DFT results

Cs2SeN2 (space group R-3m) by DFT-PBEsol (remark: doubtful) → static k value 11.5
TaMoAu (space group Cmmm) by DFT (r2SCAN) → formation energy -0.05 eV/atom
Ba₄N₂HBr (space group R3̄m, #166), under biaxial strain of -1.5% in the (0001) plane by r2SCANh+SOC → calculated E_gap 1.93 eV
B1 GaN by DFT-PBEsol → volume per atom 9.4 Å^3/atom [experimental value: GaN (P63mc): volume 11.52 Å³/atom (diffraction)]
tantalum titanium silicide (TaTiSi) (space group P6̄2m, #189) by r2SCAN+rVV10 → formation energy -0.67 eV/atom
KCd2InSe4 (space group I-42m) by DFT-PBEsol (remark: doubtful: it relaxed to a cell whose proportions differ from the given one's by over 8%) → volume per atom 30.7 Å^3/atom
Cs2AuAs (space group Cmcm) by rev-vdW-DF2 (remark: doubtful: it includes the strain energy of another functional's geometry) → formation energy -0.51 eV/atom
CsRbH₄N₂ (space group Pm, #6), under biaxial strain of +1.5% in the (001) plane by hybrid DFT (HSE06) → calculated Eg^dir 3.293 eV
half-Heusler ZrPdGe (space group F4̄3m, #216) by PET-OMAD-S (machine-learned potential) (remark: without LO-TO splitting) → highest Γ-point phonon frequency 213 cm⁻¹
thortveitite-type Cd₂V₂O₇ by DFT (r2SCAN) → bulk modulus B 95 GPa
Ge2S3Te (space group Pm) by HSE06+D3(BJ) → formation energy -0.24 eV/atom
rhombohedral BaTiO₃ (space group R3m, #160), under biaxial strain of -0.8% in the (112̄0) plane by DFT-PBEsol → E_strain 1.410 meV atom⁻¹, avg. in-plane stress (+ = tension) -2.306 GPa